DFT results

r2SCAN meta-GGA predicts that tetragonal InGaAsSb [P4/mmm] has a cell volume per atom of 24 Å³/atom.
DFT (PBEsol) gives hexagonal Mn₃Ge [P6₃/mmc] (-0.75% uniaxial strain along [0001]) a cell volume per atom of 11 Å³/atom.
HSE06+D3 predicts that trigonal Hf₄ZrS₉Se [P3m1] has a cell volume per atom of 23 Å³/atom.
r2SCAN+D3(BJ) gives trigonal HfZrTiSe₆ [P312] (+1% biaxial strain in the (0001) plane) a cell volume per atom of 25 Å³/atom.
PET-OMAD-S (machine-learned potential) gives tetragonal Hg₄SSe₂Te [I4̄2m] a cell volume per atom of 29 Å³/atom.
DFT-LDA gives monoclinic Pt₂ZnSi₂ [C2/m] a cell volume per atom of 16 Å³/atom.
SevenNet-0 (machine-learned potential) gives trigonal Pt₉LiAg₂ [P3̄m1] a cell volume per atom of 16 Å³/atom.
PET-OMat-S (machine-learned potential) gives tetragonal Np₂Se₅ [P4₂/nmc] a cell volume per atom of 23 Å³/atom. As measured, it has a volume of 22.57 Å³/atom (100 K, diffraction).
HSE06 hybrid DFT gives trigonal BAl₃P₃As [P3m1] a cell volume per atom of 19 Å³/atom.
r2SCAN+D3(BJ) predicts that triclinic C₃H₃N₇S₃ [P1̄] has a cell volume per atom of 14 Å³/atom.
PET-OMAD-S (machine-learned potential) gives cubic CoIr₃ [Pm3̄m] (-2.4% biaxial strain in the (001) plane) a cell volume per atom of 13 Å³/atom.
DFT (PBEsol) predicts that monoclinic Ni₃AuSn₂Sb [Cm] (+3% biaxial strain in the (001) plane) has a cell volume per atom of 18 Å³/atom.
rVV10 predicts that trigonal MnNb₂S₄Se₂ [P3m1] (no spin) has a cell volume per atom of 20 Å³/atom.
r2SCAN+D3(BJ) gives triclinic C₆Al₂Cl₁₀N₂S₄ [P1̄] a cell volume per atom of 22 Å³/atom. In the lab, C6Al2Cl10N2S4 (P-1) shows a volume of 22.63 Å³/atom (293 K, diffraction).
rVV10 gives monoclinic Hf₂Zr₂Se₇Te [Cm] a cell volume per atom of 27 Å³/atom.
MS1 gives orthorhombic VCr₂InB₄ [Pmmm] a cell volume per atom of 10 Å³/atom.